Simulation summary

* YNbO4 in P2/c: r2SCAN volume 12.2 Å³ per atom [measured: YNbO4 (C2/c): volume = 12.36 Å³/atom (diffraction)]
* SrPdO<sub>3</sub> in P6<sub>3</sub>mc: r2SCAN E<sub>form</sub> -1.60 eV/atom